DFT results

According to r²SCANh, CuV2O6 (copper(II) metavanadate) (P-1) has a calculated smallest direct gap of 3.08 eV, a calculated density of 3.93 g/cm^3 and an energy above the convex hull of competing phases of -4 meV/atom.

According to HSE06+D3, tungsten molybdenum selenide (WMo3Se8) (P-6m2) has a calculated smallest direct gap of 1.91 eV, a calculated density of 8.10 g/cm^3 and an energy above the convex hull of competing phases of 1 meV/atom.

At the HSE06 level, Zn(N3)2 (C2) shows a calculated smallest direct gap of 5.30 eV, a calculated density of 2.36 g/cm^3 and an energy above the convex hull of competing phases of 483 meV/atom.

According to r²SCAN+rVV10, GaSi4As (P63mc) has a calculated smallest direct gap of 1.40 eV.

At the HSE06 level, Br2Ga2MgSe2 (R-3m) shows a calculated smallest direct gap of 2.47 eV.

According to HSE06, barium rhodium tin oxide (BaRh2SnO6) (Cmcm) has a calculated smallest direct gap of 3.88 eV, a calculated density of 6.07 g/cm^3 and an energy above the convex hull of competing phases of -36 meV/atom.

At the r²SCAN level, intermetallic HfPtSn (F-43m) shows a calculated smallest direct gap of 2.18 eV.

According to HSE06, NaFeS2 (I-42d) has a calculated smallest direct gap of 2.77 eV.

According to HSEsol, zinc-blende boron antimonide has a calculated smallest direct gap of 3.68 eV, a calculated band gap with SOC of 1.06 eV, a calculated density of 6.28 g/cm^3 and an energy above the convex hull of competing phases of 297 meV/atom.

According to HSE06, calcium cadmium oxide (CaCdO2) (Fd-3m) has a calculated smallest direct gap of 3.93 eV. In the lab, Cd0.5Ca0.5O (alloy, Fm-3m) shows an optical gap of 2.83 eV.

According to HSE06, titanium tungsten oxide (Ti4WO11) (C2/m) has a calculated smallest direct gap of 3.76 eV, a calculated density of 4.55 g/cm^3 and an energy above the convex hull of competing phases of 27 meV/atom.

At the r²SCAN level, AsCu3Re6S7Te3Zn (R3c) shows a calculated smallest direct gap of 0.99 eV.

According to HSE06, α-germanium(II) sulfide has a calculated smallest direct gap of 1.56 eV and a calculated band gap with SOC of 0.92 eV. Experiment gives it a smallest direct gap of 1.59 eV (single crystal, 295 K, photoreflectance) and a band gap of 1.77 eV (298 K).

At the HSE06 level, chalcopyrite AlAs2Ga shows a calculated smallest direct gap of 2.08 eV, a calculated density of 4.46 g/cm^3 and an energy above the convex hull of competing phases of 4 meV/atom.

According to HSE06, Ag3Cd3Ga11Te20 (R3) has a calculated smallest direct gap of 1.97 eV.

According to HSE06, HfW2N4 (Pmc21) has a calculated smallest direct gap of 1.16 eV.